First-principles data

## zinc-blende AlAs
HSE06 results
computed band gap E$_g$: 2.1 eV
measured: band gap 2.16 eV

## Ba-Ca compound BaCa [No. 221], (110) facet, film 19.6 angstroms in thickness
PBEsol+D3(BJ) results
computed band gap E$_g$: 0.0 eV

## InAlN$_2$ (indium aluminum nitride) [No. 160], (11-20) facet, film 8.3 angstroms in thickness
HSE06@PBE results
computed band gap E$_g$: 1.7 eV
measured: Al0.5In0.5N (alloy, wurtzite, P63mc): optical gap 2.56 eV (film, sputtered on sapphire, degenerate n-type 10^20-10^21 cm-3, Burstein-Moss shifted)

## SnGe$_7$SSe$_5$Te$_2$ [No. 6]
LDA results
computed band gap E$_g$: 0.5 eV

## MoSTe [No. 160], two-dimensional crystal, 1 monolayer
r2SCAN+D3(BJ) results
computed band gap E$_g$: 1.1 eV

## CsRbZrF$_6$ (cesium rubidium zirconium fluoride) [No. 164]
PBEsol results
computed band gap E$_g$: 7.0 eV

## Rb2AgInCl6 double perovskite [Fm-3m]
SCAN results
computed band gap E$_g$: 1.3 eV

## Pt [Fm-3m], (001) surface, 9.9 Å film
PBE+rVV10L results
computed band gap E$_g$: 0.0 eV
measured: bulk Pt (Fm-3m): band gap 0 eV (a metal, no gap)

## ZrB2 [Cmmm]
LDA results
computed band gap E$_g$: 0.0 eV

## LaOBiS$_2$, two-dimensional crystal
PBE results
computed band gap E$_g$: 0.9 eV

## Fe [Fm-3m]
PBE+rVV10L results
remark: doubtful
computed band gap E$_g$: 0.0 eV
measured: Fe (phase not stated): band gap 0 eV (a metal, no gap)

## Ga$_2$AlP$_2$As [No. 119], (100) facet, film 7.8 angstroms in thickness
HSE06@PBE results
computed band gap E$_g$: 1.8 eV